Simulation summary

According to PET-MAD-S 1.6 (machine-learned potential), GaIn$_4$P$_3$As$_2$ (Cm) has an average volume per atom of 25.6 Å³ per atom.
According to DFT (PBEsol), ScCN$_2$F (Cmcm) has an average volume per atom of 10.3 Å³ per atom.
At the SOGGA level, Cu$_3$Au$_2$ (Fdd2) shows an average volume per atom of 13.6 Å³ per atom.
According to DFT (r2SCAN), Ba$_3$GeO (Pm$\bar{3}$m) has an average volume per atom of 31.0 Å³ per atom.
At the DFT (PBEsol) level, PbPd$_5$Ge (P4/mmm) shows an average volume per atom of 16.2 Å³ per atom.
At the DFT (PBEsol) level, Mn$_6$Te$_5$S (R32) (remark: not the ground state) shows an average volume per atom of 19.6 Å³ per atom.
According to DFT (PBEsol), CoHfSi (Pnma) (-2% biaxial strain in the (010) plane) has an average volume per atom of 13.7 Å³ per atom.
According to PET-MAD-S 1.6+D3(BJ) (machine-learned potential), Zn$_4$SSe$_2$Te (Pmm2) (at 2 GPa) has an average volume per atom of 22.1 Å³ per atom.
At the hybrid DFT (HSE06) level, wolframite-type gallium orthotantalate (P2/c) (+3% biaxial strain in the (001) plane) shows an average volume per atom of 11.0 Å³ per atom.
At the PET-OMat-S (machine-learned potential) level, dihafnium nitride (I4$_1$/amd) (+0.8% uniaxial strain along [110]) shows an average volume per atom of 15.8 Å³ per atom.
At the rVV10 level, C$_{14}$H$_6$Br$_2$O$_2$ (P$\bar{1}$) shows an average volume per atom of 11.5 Å³ per atom. In the lab, it shows a volume of 11.91 Å³/atom (100 K, diffraction).
According to DFT (r2SCAN), potassium tetratitanate (C2/m) (at 16 GPa) has an average volume per atom of 11.4 Å³ per atom.